{"formula": "InSc2Y2N5", "sg": "I4mm, #107", "case": "(110) face, 4.7 Å thin film", "xc": "GGA-PBEsol", "surface formation energy [J/m^2]": 1.01}
{"formula": "CuAgBaO2", "sg": "C2/c, #15", "xc": "AM05", "orientationally averaged effective hole mass (harmonic average) [m_e]": 0.877}
{"formula": "TiCo", "sg": "Pm-3m, #221", "case": "(110) face, 4.2 Å thin film", "xc": "GGA-PBEsol", "remark": "doubtful", "N(E) within ~0.2 eV of EF [states/eV per atom]": 0.899}
{"formula": "BiVSe4", "sg": "P2/m", "case": "sheet, 1 layer", "xc": "DFT-LDA", "computed bandgap energy [eV]": 0.00}
{"formula": "HfTiSe4", "sg": "C2/m", "case": "sheet, 3 layers", "xc": "PBE+D3(BJ)", "remark": "doubtful", "N(E) within ~0.2 eV of EF [states/eV per atom]": 0.172}
{"formula": "ZrTiO4", "sg": "I-4m2", "case": "(100) surface, 5.8 Å film", "xc": "GGA-PBEsol", "EA [eV]": 4.09}
{"formula": "Al2GaN3", "sg": "P3m1, #156", "case": "point defect C_{N} (next to 4 Al), 1 of 12 replaced", "xc": "GGA-PBEsol", "lattice parameter a [angstrom]": 3.136, "length of lattice vector c [angstrom]": 7.710, "mean distance between the dopant and its 4 nearest neighbours [angstrom]": 1.960, "change in cell volume per atom [%]": 1.502}
{"formula": "Pb2SSe", "sg": "P4/mmm", "case": "(110) surface, 12.2 Å film", "xc": "r²SCAN", "computed minimum vertical band gap [eV]": 1.466, "lab value": "bulk PbS0.5Se0.5 (alloy, Fm-3m): band gap 0.33 eV (300 K)"}
{"formula": "Zr2HfN3", "sg": "P-3m1, #164", "xc": "GGA-PBEsol", "lattice parameter a [angstrom]": 3.202, "length of lattice vector c [angstrom]": 7.872}
{"formula": "BiCdO2Cl", "case": "point defect Vac_{Bi}^{×} in a sheet, 20-atom supercell", "xc": "RPBE+D3", "remark": "doubtful", "EA [eV]": 5.92}
{"formula": "caesium iodide (CsI)", "sg": "Fm-3m, #225", "case": "(110) face, 8.1 Å thin film", "xc": "DFT-LDA", "EA [eV]": 2.04, "lab value": "CsI (Pm-3m): electron affinity 0.1 eV"}
{"formula": "PtSc2", "sg": "Pnma, #62", "case": "(001) face, 12.4 Å thin film", "xc": "PET-MAD-S 1.6 (machine-learned potential)", "surface formation energy [J/m^2]": 1.41}
{"formula": "NiCoFe2", "sg": "Pmmm, #47", "case": "(110) face, 4.1 Å thin film", "xc": "GGA-PBEsol", "remark": "doubtful: it includes the strain energy of another functional's geometry", "surface formation energy [J/m^2]": 2.67}
{"formula": "Sn5SiGe6", "sg": "P3m1, #156", "xc": "rev-vdW-DF2", "elastic stiffness c33 [GPa]": 89.71, "elastic stiffness c44 [GPa]": 24.61, "polycrystalline Poisson's ratio ν (Hill average)": 0.252, "Vickers hardness predicted by an empirical model [GPa]": 4.016}
{"formula": "SnSi2Ge3", "sg": "P3m1, #156", "case": "point defect In_{Si} (site 2 of 2), 1 of 8 replaced", "xc": "r²SCAN", "remark": "doubtful: it includes the strain energy of another functional's geometry", "ΔE_sub [eV]": 0.29}
{"formula": "SrBaTe4O12", "sg": "Amm2, #38", "xc": "MACE-MPA-0 (machine-learned potential)", "remark": "doubtful: the cell and its end members may not have kept one structure", "mixing energy relative to BaTe2O6 and SrTe2O6 in the Cmcm structure [meV atom⁻¹]": 0.711}
{"formula": "CsCNS", "sg": "Pnma", "case": "Al substituting for C, 1 in 8", "xc": "PW91", "total spin moment per cell [Bohr magnetons]": 1, "maximum local spin moment [Bohr magnetons]": 0.805}
{"formula": "Au5Sr", "sg": "P6/mmm, #191", "xc": "DFT-LDA", "N(E) within ~0.4 eV of EF [states/eV per atom]": 0.340}
{"formula": "Cd5MgSe3Te3", "sg": "P3m1, #156", "case": "point defect P_{Te} (next to 3 Cd and 1 Mg), 1 of 9 replaced", "xc": "GGA-PBEsol", "remark": "doubtful", "total spin moment per cell [Bohr magnetons]": 0.253, "maximum local spin moment [Bohr magnetons]": 0.030}
{"formula": "ZrHf7CN7", "sg": "P1, #1", "case": "point defect Vac_{N}^{×} (site 6 of 7), 32-atom cell, μi = μi(pure element)", "xc": "DFT-LDA", "remark": "doubtful: it includes the strain energy of another functional's geometry", "formation enthalpy [eV]": 3.99}
{"formula": "Mo2S3Se", "sg": "C2/m, #12", "case": "free-standing 2D crystal, 2 layers thick", "xc": "PBE0@PBE", "valence band maximum below the vacuum level [eV]": 6.22}
{"formula": "titanium(IV) oxide (TiO2)", "case": "(101)-oriented film, thickness ~10 Å, S replacing the outermost O atoms", "xc": "GGA-PBEsol", "computed minimum vertical band gap [eV]": 1.576}
{"formula": "AlSc3", "sg": "Pm-3m, #221", "case": "(111) face, 5.1 Å thin film", "xc": "GGA-PBEsol", "avg. NN distance rNN [angstrom]": 2.932, "slab thickness d between the centres of the outermost atoms [angstrom]": 2.575, "minimum distance between any two atoms [angstrom]": 2.932}
{"formula": "BiSbSe3", "sg": "C2/m, #12", "xc": "PBE+D3(BJ)", "computed bandgap energy [eV]": 0.00}